First-principles data

AuI$_{4}$Tl (C2/m) / SCAN / calculated band gap 0.6 eV
CoRu$_{7}$ (Fm-3m) / HSE06 / calculated band gap 0.0 eV
Al$_{5}$Cu$_{2}$Ir$_{2}$Ni (Cm), -1.5% biaxial strain in the (010) plane / HSE12s / calculated band gap 0.0 eV
N$_{4}$Nb$_{2}$TaV (Pmm2), at 6 GPa / PBEsol / calculated band gap 0.0 eV
CoFe$_{3}$Ni$_{2}$Pt$_{2}$ (Pmmm) / PBEsol+DMFT / calculated band gap 0.0 eV
Al$_{5}$IrPt$_{4}$ (P4/mmm), on the lattice of IrCo4Al5 / LDA / calculated band gap 0.0 eV
Ga$_{5}$In$_{2}$P$_{6}$Sb (R3m), +2.25% biaxial strain in the (0001) plane / r2SCAN / calculated band gap 0.2 eV
AcLaTl2Te3Se (C2/m) / HSE06 / calculated band gap 1.8 eV
Pb4Sn3S6Se (Cm), -2% uniaxial strain along [010] / HSE06 / calculated band gap 0.3 eV
CuLa$_{2}$PdSi$_{4}$ (Amm2) / MN12-SX / calculated band gap 0.0 eV
GeSe (Pm-3m) / HSE06 / calculated band gap 0.0 eV; vs lab value: GeSe (Pnma): band gap 1.13 eV (single crystal, room-temperature absorption)
FeNi$_{6}$Sn (P4/mmm) / PBEsol+DMFT / calculated band gap 0.0 eV